Simulation summary

hexagonal V2PtC in P6_3/mmc; r²SCAN; volume: 12 Å³/atom
triclinic KMo2O4 in P-1; r²SCAN; calculated least direct gap: 0.39 eV
Ti6Sn2N in Fm-3m; r²SCAN; volume: 16 Å³/atom
hexagonal Zr8B5AsN4 in P6_3/mmc; r²SCAN; density: 6.72 g/cm³; energy above competing phases: 103 meV/atom; cohesive energy: 6.85 eV/atom; states at Fermi level: 0.22 per eV per atom
IrPt3Si2 in Pmn21, (120) surface; r²SCAN; work function: 5.2 eV
CrB-type titanium monoboride; r²SCAN; energy above competing phases: 5 meV/atom; states at Fermi level: 0.46 per eV per atom
Ti2AlN MAX phase; r²SCAN; bulk modulus: 168 GPa; vs measured: bulk modulus = 169 GPa (powder, synchrotron X-ray diffraction in a diamond anvil cell to about 50 GPa)
KBa7Bi3Te3 in R3, (01-12) surface; r2SCAN+rVV10 (remark: perhaps lowered by a distortion); surface energy: 0.6 J/m2